How well do first-principles methods describe H8TiN2F6 (P-3m1)?

### Lattice constant c
| source | value | notes |
|---|---|---|
| HSE06+D3 | 4.656 Å | calculated |
| lab | 4.702 Å | diffraction |

### Volume
| source | value | notes |
|---|---|---|
| r2SCAN+D3(BJ) | 8.059 Å³/atom | calculated |
| DFT-LDA | 7.384 Å³/atom | calculated |
| r2SCAN+rVV10 | 7.95 Å³/atom | calculated |
| PET-OMat-S+D3(BJ) (machine-learned potential) | 8.362 Å³/atom | calculated |
| vdW-DF2 | 8.713 Å³/atom | calculated |
| rev-vdW-DF2 | 8.338 Å³/atom | calculated |
| SevenNet-l3i5+D3(BJ) (machine-learned potential) | 8.413 Å³/atom | calculated |
| HSE06+D3 | 8.341 Å³/atom | calculated |
| lab | 8.39 Å³/atom | diffraction |

### Lattice constant a
| source | value | notes |
|---|---|---|
| HSE06+D3 | 5.929 Å | calculated |
| lab | 5.92 Å | diffraction |